KCo2Se2 (I4/mmm): theory against experiment

### Lattice constant c
| source | value | notes |
|---|---|---|
| PBEsol | 13.02 Å | calculated |
| expt. | 13.695 Å | powder, Rietveld refinement |
| expt. | 13.802 Å | synchrotron powder diffraction |

### Lattice constant a
| source | value | notes |
|---|---|---|
| PBEsol | 3.81 Å | calculated |
| expt. | 3.841 Å | synchrotron powder diffraction |